Q: What does PET-OMat-S (machine-learned potential) give for Nb4N5 (No. 87)?
A: The atomic volume is 11.5 Å3/atom.
Measurements on it find a volume of 11.28 Å³/atom (diffraction).

Task: estimate the LDA result for an isolated sheet of SnTiS2Se2 (No. 6) (number of layers: 1).
Answer: near-Fermi-level density of states (DOS, window half-width ≈ 0.2 eV) 0.184 states/eV per atom

Q: What does GGA-PBE give for the (11-20) facet of HgCdSeTe (No. 160) (9.1 Å thin film)?
A: The conduction band minimum below the vacuum level is 4.36 eV.

Task: estimate the GGA-PBE result for Mg5Al3 (Amm2).
Answer: bulk modulus 48 GPa